Calculated properties

r2SCAN+D3(BJ) gives HfSn4Se10 (P-3m1) an average volume per atom of 26.1 A^3/atom.
PBEsol gives ZrPdAg (I4mm) an average volume per atom of 17.5 A^3/atom.
PBEsol predicts that Zr8V (I4/mmm) (under biaxial strain of +3% in the (001) plane) has an average volume per atom of 21.3 A^3/atom.
optB88-vdW predicts that ZnN (F-43m) has an average volume per atom of 12.1 A^3/atom.
mBEEF gives wurtzite CdS (P6_3mc) an average volume per atom of 25.8 A^3/atom. When CdS (P63mc) is measured, the volume is 25.12 Å³/atom (diffraction).
PET-OMat-S (machine-learned potential) predicts that FeB-type HfSi (Pnma) has an average volume per atom of 17.2 A^3/atom. When it is measured, the volume is 16.97 Å³/atom (diffraction).
LDA gives BeCP2 (I-42d) an average volume per atom of 18.0 A^3/atom.
PBEsol gives Y3CoZn2Al3 (P-62m) an average volume per atom of 18.9 A^3/atom.
PET-OMat-S+D3(BJ) (machine-learned potential) predicts that C8H7BrO2 (P-1) has an average volume per atom of 10.4 A^3/atom. When it is measured, the volume is 10.70 Å³/atom (173 K, diffraction).
r²SCAN gives W4CoRhAl6 (P-3m1) an average volume per atom of 13.9 A^3/atom.
PBEsol predicts that PbVF6 (R-3) has an average volume per atom of 16.4 A^3/atom.
PBEsol predicts that FePdS2 (P-6m2) has an average volume per atom of 14.7 A^3/atom.
optB88-vdW predicts that GaInPAs (Pmm2) has an average volume per atom of 25.5 A^3/atom.
SevenNet-l3i5 (machine-learned potential) predicts that BaCaMg4Bi4 (Cmme) has an average volume per atom of 32.7 A^3/atom.
PBEsol predicts that BaVO3 (P2_1/m) has an average volume per atom of 16.7 A^3/atom.
LDA predicts that IrNiSi4 (R-3m) (+1.6% uniaxial strain along [0001]) has an average volume per atom of 14.0 A^3/atom.
HSE06 gives MgCdSnPbS4 (I-4) an average volume per atom of 29.1 A^3/atom.
PET-MAD-S 1.6 (machine-learned potential) gives ZrSc3N4 (Pm-3m) an average volume per atom of 11.5 A^3/atom.
r²SCAN gives Zn3Mg3Se5Te (C2/m) an average volume per atom of 20.8 A^3/atom.
PET-OMat-S+D3(BJ) (machine-learned potential) gives C2N2O6S2 (C2/c) (at 1.5 GPa) an average volume per atom of 12.2 A^3/atom.
PET-OMat-S (machine-learned potential) gives Ag5Al2 (I4/mmm) (under 5 GPa pressure) an average volume per atom of 16.2 A^3/atom.
PBEsol predicts that AgCu2S2O10 (C2/m) (uniaxial [010] strain of -1%) has an average volume per atom of 12.0 A^3/atom.
r2SCAN+D3(BJ) predicts that TiNb3S8 (P-3m1) has an average volume per atom of 19.2 A^3/atom.
SOGGA11 predicts that Y2WMoSi2C (Cm) (uniaxial [001] strain of -1%) has an average volume per atom of 17.9 A^3/atom.